DFT results

crystal & space group & system & experiment & functional & remark & result \\
\hline
(11$\bar{2}$0)-oriented BeTiCTe surface & R3m & 6.7 Å film & - & GGA-PBEsol & doubtful: the cells may differ in a second way, such as a distortion that only some of them made, so their differences needn't come from the stated change & ⟨d$_{NN}$⟩ 2.021 Å; separation of the film's two opposite outermost atomic planes 7.914 Å; smallest interatomic separation 1.782 Å \\
InSbTe$_3$ & R3m & sheet, 2 layers & - & PBE+D3(BJ) & doubtful & CBM depth below vacuum 4.27 eV \\
ZrSe$_2$ & P$\bar{3}$m1 & phosphorus-for-selenium substitution, under +0.75% of biaxial strain in the (0001) plane, 1 in 18 & - & GGA-PBE & doubtful: it includes the strain energy of another functional's geometry & substitution energy 1.71 eV \\
CuGaBr$_4$ & P2/m & - & - & PBE+D3(BJ) & - & unit cell dimension a 6.098 Å; unit-cell parameter b 3.755 Å; lattice parameter c 6.473 Å; D$_{calc}$ 5.074 g/cc; ⟨d$_{NN}$⟩ 2.564 Å; β (conventional cell) 90.43 deg \\
InBr$_3$ & C2/m & - & - & r2SCAN+D3(BJ) & - & calculated VBM–CBM gap 3.05 eV \\
Cd$_8$Zn$_3$HgS$_2$Se$_{10}$ & P1 & - & - & GGA-PBE & - & electron effective mass 0.06 mₑ \\
SnGeSTe & Cm & (010) surface, 8.4 Å film & - & HSE06@PBE & - & calculated smallest direct gap 1.475 eV \\
TiGeSi & F222 & gallium-for-germanium substitution, 1 in 12 & - & GGA-PBE & - & unit cell dimension a 4.933 Å; unit-cell parameter b 8.465 Å; lattice parameter c 8.716 Å; average bond length at the dopant site (10 nearest neighbors) 2.741 Å; relative change in mean atomic volume 0.137 % \\
Cs$_3$RbAu$_7$Sn$_2$ & R3m & - & - & PBE+D3(BJ) & - & DOS near E$_F$ (about ±0.4 eV) 0.257 states/eV per atom \\
(110)-oriented CoNiSi$_2$ surface & Pmm2 & 8.6 Å film & - & GGA-PBE & - & WF 4.75 eV \\
antifluorite Na$_2$S & - & - & volume = 23.39 Å³/atom (diffraction) & GGA-PBE & - & volume per atom 23.5 A^3/atom \\
(100)-oriented HfZrNbN$_3$ surface & P2$_1$/m & 5.6 Å film & - & MACE-MPA-0 (machine-learned potential) & - & E$_{surf}$ 2.25 J/m² \\
Hf$_2$ZrBC$_2$ & P3m1 & tantalum-for-zirconium substitution, 1 in 4 & - & GGA-PBE & - & unit cell dimension a 3.299 Å; lattice parameter c 8.269 Å; average bond length at the dopant site (6 nearest neighbors) 2.317 Å; relative change in mean atomic volume -1.587 % \\
Rb$_4$Au$_7$Sn$_2$ & R$\bar{3}$m & barium-for-rubidium substitution (17-fold site), 1 in 8 & - & PET-MAD-S 1.6 (machine-learned potential) & - & substitution energy -0.82 eV \\
(100)-oriented TaSiAs surface & P4/nmm & 5.3 Å film & - & GGA-PBE & - & WF 4.68 eV \\
Co$_5$O$_8$ & F$\bar{4}$3m & copper-for-cobalt substitution (4-fold site), 1 in 10 & - & r²SCAN & - & total spin moment per cell 7.992 μ_B; maximum spin magnetic moment on a single atom 2.823 μ_B \\